Calculated properties

r2SCANh run on tetragonal Na2Cd4S5 (sodium cadmium sulfide) [I-4, no. 82] finished: mean atomic volume = 24.8 Å^3/atom
r2SCAN+rVV10 run on monoclinic BiMnSe2Cl [C2/m, no. 12] finished: mean atomic volume = 24.8 Å^3/atom
r2SCAN meta-GGA run on Li2ZnCl4 [Fd-3m] finished: mean atomic volume = 19.6 Å^3/atom; vs experiment: volume = 19.77 Å³/atom (diffraction)
r2SCAN meta-GGA run on MnCrTeSeBr [Pnma] finished: mean atomic volume = 24.9 Å^3/atom
r2SCAN+D4 run on tetragonal Au3I5 (gold iodide) [I4/m, no. 87] finished: mean atomic volume = 35.4 Å^3/atom
r2SCAN+rVV10 run on rock salt HgS [Fm-3m, no. 225] finished: mean atomic volume = 20.6 Å^3/atom; vs experiment: HgS (F-43m): volume = 25.05 Å³/atom (diffraction)
r2SCAN meta-GGA run on orthorhombic CsNO3 [Pmmn, no. 59] finished: mean atomic volume = 17.6 Å^3/atom; vs experiment: CsNO3 (P31): volume = 18.00 Å³/atom (diffraction)
r2SCAN meta-GGA run on orthorhombic Sr2ZnAs2 (strontium zinc arsenide) [Ibam, no. 72] finished: mean atomic volume = 26.9 Å^3/atom
r2SCAN meta-GGA run on tetragonal TiRuO4 (titanium ruthenium oxide) [I41md, no. 109] finished: mean atomic volume = 10.5 Å^3/atom
r2SCAN+rVV10 run on antifluorite Mg2Pb finished: mean atomic volume = 26.3 Å^3/atom; vs experiment: volume = 26.62 Å³/atom (diffraction)
r2SCAN+rVV10 run on NpCl4 [I41/amd] finished: mean atomic volume = 25.6 Å^3/atom; vs experiment: volume = 25.38 Å³/atom (diffraction)
r2SCAN+rVV10 run on orthorhombic LuTeF [Cmcm, no. 63] finished: mean atomic volume = 23.1 Å^3/atom
r2SCAN+rVV10 run on tetragonal Na2MoCl4 (sodium molybdenum chloride) [P4/mmm, no. 123] finished: mean atomic volume = 23.3 Å^3/atom
r2SCAN+U run on monoclinic MnP2O6 [C2/c, no. 15] finished: mean atomic volume = 12.1 Å^3/atom
r2SCAN+D3 run on monoclinic SiH4 [P21/c, no. 14] finished: mean atomic volume = 12.3 Å^3/atom
r2SCAN meta-GGA run on cubic Lu3InB (lutetium indium boride) [Pm-3m, no. 221] finished: mean atomic volume = 23.4 Å^3/atom